rSCAN gives K₂NaNb₃O₉ (P3m1) a calculated min. direct gap of 2.972 eV.
DFT-PBEsol predicts that hcp Al (P63/mmc) (+3% shear strain between [1-100] and [11-20]) (remark: doubtful: the differences between the cells may be largely numerical noise or rounding) has a N(E) within ~0.2 eV of E_F of 0.415 states/eV per atom and an avg. Fermi velocity v_F of 14.83 10⁵ m/s.
GW (G0W0@PBE) predicts that fluorite-type strontium fluoride has a calculated energy band gap of 10.21 eV.
DFT-PBEsol predicts that ordered Hf₀.₅Zr₀.₂₅Ti₀.₂₅O₂ (Pmm2) (remark: doubtful) has an average electron effective mass of 3.15 mₑ.
DFT (r2SCAN) gives nickel orthosilicate spinel (ferromagnetic configuration) a net magnetic moment μ of 0.57 μB/atom.
DFT-PBEsol predicts that gallium phosphide (R3̄m) (+0.75% biaxial strain parallel to (0001)) has a cell volume per atom of 20.4 A^3/atom. When unstrained GaP (F-43m) is measured, the volume is 20.24 Å³/atom (diffraction).
hybrid DFT (HSE06) predicts that a 2D sheet of manganese(II) iodide (using the CrI₂ cell parameters) has a net magnetic moment μ of 1.67 μB/atom.
hybrid DFT (HSE06) gives Na2Ca2SbAs (Pmm2) a calculated energy band gap of 0.00 eV.
optB88-vdW gives Bi2RuVO6 (P4/mmm) (remark: doubtful: it includes the strain energy of another functional's geometry) an E_form of -1.56 eV/atom.
DFT-PBEsol gives ordered CuScS₁.₅Se₀.₅ (C2) (-2% strain applied along the [100] axis) (remark: doubtful) an average transverse strain of 0.970 %.
AM05 predicts that O₆ReW (P4/mmm) (+1% strain applied along the [001] axis) has a N(E) within ~0.2 eV of E_F of 0.164 states/eV per atom, an E_strain of 2.747 meV atom⁻¹ and a σ (uniaxial, tension positive) of 6.389 GPa.
rigid-ion Morse (force field) predicts that zinc aluminate spinel (Fd3̄m) (-0.8% strain applied along the [001] axis) has an E_strain of 0.254 meV atom⁻¹ and a σ (uniaxial, tension positive) of -1.091 GPa.
DFT-PBE predicts that KRbSeBr6 (P4/nmm) has a density ρ of 3.627 g/cm³, an average distance from each atom to its closest neighbor of 2.866 Å, a lattice parameter a of 7.627 Å and a unit cell dimension c of 10.75 Å.
PBE+D3(BJ) gives As₃BGaIn (P6₃mc) a cell volume per atom of 18.6 A^3/atom.
PET-OMAD-S (machine-learned potential) gives ordered Sn₀.₁₂₅Ge₀.₈₇₅ (P4̄3m) (using the SnSi₇ cell parameters) a longitudinal wave velocity of the polycrystalline aggregate of 4.889 km s⁻¹, a transverse wave speed c_T in a polycrystalline solid of 2.324 km s⁻¹ and a Θ_D (elastic) of 279.7 K.
AM05 gives ReRu₂Si₂Y (Cmmm) (+2% strain applied along the [100] axis) (remark: doubtful) a N(E) within ~0.2 eV of E_F of 0.814 states/eV per atom.
PBE+D3(BJ) gives CuI₄In (R3̄m) a lattice parameter a of 4.086 Å, a unit cell dimension c of 78.58 Å, a density ρ of 6.015 g/cm³ and an average distance from each atom to its closest neighbor of 2.932 Å.
GW (G0W0@PBE) predicts that antimony trifluoride (Fm3̄m) has a calculated min. direct gap of 4.754 eV.
DFT-PBEsol predicts that AsBr₆Cs₂Cu (Fm3̄m) has an E_form of -1.23 eV/atom.
DFT (r2SCAN) gives pyrite-type osmium diselenide (-3.6% biaxial strain parallel to (001)) a N(E) within ~0.4 eV of E_F of 0.060 states/eV per atom.
DFT-PBEsol predicts that ordered HgS₀.₆Se₀.₄ (R3m) (+2% biaxial strain parallel to (0001)) has a cell volume per atom of 27.4 A^3/atom.
PBE+D3(BJ) gives ReS₄V (P6̄m2) (using the WReS₄ cell parameters) a N(E) within ~0.2 eV of E_F of 0.887 states/eV per atom, a spin polarisation in the vicinity of the Fermi level of 3.56 % and a largest local spin magnetic moment μ_spin of 0.282 μB.
optB88-vdW predicts that Ag2TaNbO6 (R-3) (+1% uniaxial strain along [0001]) has an average electron effective mass of 0.46 mₑ.
DFT-PBEsol gives CoFe (Cmmm) a cell volume per atom of 11.0 A^3/atom. In experiments on CoFe (Pm-3m), the volume is 11.66 Å³/atom (diffraction).